Calculated properties

Calculations on YScSe3 (Pnma) with r2SCAN meta-GGA yield a calculated energy band gap of 1.7 eV.

With r²SCANh, we obtain for Mn$_2$BaSbP (#107) a calculated energy band gap of 1.0 eV.

With r2SCAN meta-GGA, we obtain for AlGe (#166) a calculated energy band gap of 0.0 eV.

Calculations on SnZr$_2$Se$_5$ (#8) with HSE06 hybrid DFT yield a calculated energy band gap of 1.1 eV.

Calculations on CuBO$_3$ (#167) with HSE06 hybrid DFT yield a calculated energy band gap of 2.3 eV.

Experiment gives SrZn2N2 (P-3m1) a band gap of 1.6 eV (powder). Calculations on SrZn2N2 (P-3m1) with HSE06 hybrid DFT yield a calculated energy band gap of 1.6 eV.

Calculations on TcSnBa$_2$O$_6$ (#123) with HSE06 hybrid DFT yield a calculated energy band gap of 1.7 eV.

Calculations on Sc$_3$NiO$_6$ (#205) with r²SCAN+U yield a calculated energy band gap of 1.4 eV.

With r2SCAN meta-GGA, we obtain for CoBe2 (P6/mmm) a calculated energy band gap of 0.0 eV.

Calculations on Co3TiS5 (P-3m1) (no spin) with r²SCAN+rVV10 yield a calculated energy band gap of 0.0 eV.

Calculations on Zn$_2$ScGe$_3$ (#166) with r2SCAN meta-GGA yield a calculated energy band gap of 0.0 eV.

With r2SCAN meta-GGA, we obtain for GaMn (#51) a calculated energy band gap of 0.0 eV.

With HSE06 hybrid DFT, we obtain for Th$_{14}$SbAs$_6$O$_7$N$_7$ (#143) a calculated energy band gap of 1.3 eV.

Calculations on HfFe$_2$Se$_4$ (#2) with r²SCAN+rVV10 yield a calculated energy band gap of 0.3 eV.

With HSE06 hybrid DFT, we obtain for Cu$_2$Mn$_6$MgBa$_3$As$_6$Te$_2$ (#156) a calculated energy band gap of 0.7 eV.

With HSEsol, we obtain for ordered MgSn$_{0.5}$Ge$_{0.5}$P$_2$ (#82) a calculated energy band gap of 2.1 eV.